{"formula": "Mg₂CdZnTe₄", "sg": "Cm, monoclinic", "xc": "PBEsol", "average electron effective mass [mₑ]": 0.11}
{"formula": "Ti5Pb4", "sg": "I4/mmm", "case": "on the lattice of Ti5In4", "xc": "PBEsol", "net magnetic moment μ [Bohr magnetons per atom]": 0.06}
{"formula": "HfCo₈", "sg": "I4/mmm, tetragonal", "xc": "MACE-MPA-0 (machine-learned potential)", "formation energy per atom [eV atom⁻¹]": -0.05}
{"formula": "Sr2Au3ZnGa4", "sg": "P-4m2", "xc": "r2SCAN", "mean atomic volume [Å^3/atom]": 21.1}
{"formula": "MgCrRh₂", "sg": "P4/mmm, tetragonal", "xc": "PET-OMat-S (machine-learned potential)", "formation energy per atom [eV atom⁻¹]": -0.25}
{"formula": "FeMg₆Ge₂", "sg": "P6̄2m, hexagonal", "xc": "MACE-MPA-0 (machine-learned potential)", "B_0 [GPa]": 51}
{"formula": "AlGeNO₂", "sg": "Imma, orthorhombic", "xc": "M05", "calculated lowest direct bandgap [eV]": 1.912}
{"formula": "Zr₄C₃O", "sg": "R3̄m, rhombohedral", "xc": "HSE06", "density of electronic states g(E) within roughly 0.2 eV on either side of the Fermi level [states/eV per atom]": 0.274}
{"formula": "BaVO₃", "sg": "P2₁/m, monoclinic", "case": "keeping the SrVO₃ lattice", "xc": "B1WC", "maximum site-projected spin moment [Bohr magnetons]": 0.966}
{"formula": "VNbS₂Se₂", "sg": "P3̄m1, trigonal", "xc": "LDA", "density of electronic states g(E) within roughly 0.2 eV on either side of the Fermi level [states/eV per atom]": 0.675, "maximum site-projected spin moment [Bohr magnetons]": 0.000}
{"formula": "Ni₇Pd₂", "sg": "P6̄2m, hexagonal", "xc": "LDA", "remark": "doubtful: it includes the strain energy of another functional's geometry", "formation energy per atom [eV atom⁻¹]": 0.15}
{"formula": "Ca₃BiO₆", "sg": "R3̄, rhombohedral", "xc": "PBEsol", "calculated electronic band gap [eV]": 0.00}
{"formula": "ZrTi₂N", "sg": "Cmmm, orthorhombic", "xc": "PBEsol", "isotropic aggregate V_S [km/s]": 4.014, "Debye temperature from elastic wave velocities [K]": 541.1}
{"formula": "ScGaN₂", "sg": "R3̄m, rhombohedral", "xc": "r2SCAN", "theoretical density [g/cm³]": 5.675, "average nearest-neighbor distance [Å]": 2.171, "lattice parameter a [Å]": 3.119, "unit cell dimension c [Å]": 14.87, "⟨d⟩ from the Sc site to its 6 NNs [Å]": 2.217}
{"formula": "cubic SrVO₃", "case": "shear strain of +6.75% between the [110] and [001] directions", "xc": "rMS-RPBEl", "net magnetic moment μ [Bohr magnetons per atom]": 0.20}
{"formula": "Fe₄CoAl₅", "sg": "P4/mmm, tetragonal", "xc": "SevenNet-l3i5 (machine-learned potential)", "G_H [GPa]": 101.3, "aggregate Young's modulus Y (VRH) [GPa]": 258.9, "elastic tensor component C11 [GPa]": 284.9, "elastic tensor component C12 [GPa]": 151.3, "elastic tensor component C13 [GPa]": 148.2, "elastic tensor component C33 [GPa]": 285.1}
{"formula": "LuB12", "sg": "Fm-3m", "xc": "PBEsol", "remark": "doubtful", "average nearest-neighbor distance [Å]": 1.779, "lattice parameter a [Å]": 7.415, "⟨d⟩ from the Lu site to its 24 NNs [Å]": 2.755, "measured": "a = 7.464 Å (UB12 type)"}
{"formula": "In2B3N5", "sg": "I-4m2", "xc": "TASK", "average electron effective mass [mₑ]": 0.25}
{"formula": "Ti₃MoSi₄C₈", "sg": "R3m, rhombohedral", "case": "at 1.5 GPa", "xc": "r2SCAN", "density of electronic states g(E) within roughly 0.4 eV on either side of the Fermi level [states/eV per atom]": 0.218}
{"formula": "NbW₈", "sg": "I4/mmm, tetragonal", "case": "+3% isotropic strain within the (001) plane", "xc": "OFR2", "density of electronic states g(E) within roughly 0.2 eV on either side of the Fermi level [states/eV per atom]": 0.413}
{"formula": "Sr₂SnP₂", "sg": "Immm, orthorhombic", "xc": "r2SCAN", "formation energy per atom [eV atom⁻¹]": -0.88}
{"formula": "TaGe", "sg": "F4̄3m, cubic", "xc": "MVS", "density of electronic states g(E) within roughly 0.2 eV on either side of the Fermi level [states/eV per atom]": 0.601, "mean Fermi velocity ⟨v_F⟩ [10⁵ m/s]": 4.799}
{"formula": "Zr₂NbB₄", "sg": "Immm, orthorhombic", "xc": "PBEsol+SOC", "density of electronic states g(E) within roughly 0.2 eV on either side of the Fermi level [states/eV per atom]": 0.387}
{"formula": "SiO2", "sg": "P6322", "xc": "non-SCC DFTB (tight binding)", "mean atomic volume [Å^3/atom]": 14.7, "measured": "SiO2 (P3221): volume = 12.56 Å³/atom (298 K, diffraction)"}
{"formula": "SnClI", "sg": "Pnma, orthorhombic", "xc": "vdW-DF2", "calculated electronic band gap [eV]": 2.35}
{"formula": "V₂CrRh₅", "sg": "Amm2, orthorhombic", "case": "Amm2 atomic arrangement with 50% mixed pairs", "xc": "PBEsol", "mean atomic volume [Å^3/atom]": 13.0}
{"formula": "Cs₂HfBr₅I", "sg": "I4mm, tetragonal", "case": "-1% isotropic strain within the (110) plane", "xc": "HLE17", "m_h* (harmonic average over directions) [mₑ]": 1.386}
{"formula": "Ca₂N₂Br", "sg": "C2/c, monoclinic", "xc": "PBEsol", "mean atomic volume [Å^3/atom]": 17.5}
{"formula": "LaFCl₂", "sg": "R3m, rhombohedral", "case": "uniaxially strained by +0.5% along [11̄00]", "xc": "LDA", "m_h* (harmonic average over directions) [mₑ]": 1.238}
{"formula": "CsRbOsO₄", "sg": "I4̄, tetragonal", "xc": "r2SCAN", "G_H [GPa]": 2.77, "aggregate Young's modulus Y (VRH) [GPa]": 7.85, "elastic tensor component C11 [GPa]": 27.11, "elastic tensor component C12 [GPa]": 12.83, "elastic tensor component C13 [GPa]": 11.52}
{"formula": "BaCrMoO₆", "sg": "Cm, monoclinic", "xc": "MACE-MPA-0 (machine-learned potential)", "remark": "doubtful: it relaxed to a cell whose proportions differ from the given one's by over 8%", "mean atomic volume [Å^3/atom]": 19.9}
{"formula": "Pb4HgSeTe4", "sg": "I4/mmm", "xc": "B3LYP", "calculated lowest direct bandgap [eV]": 1.681, "median energy of optical transitions [eV]": 2.890}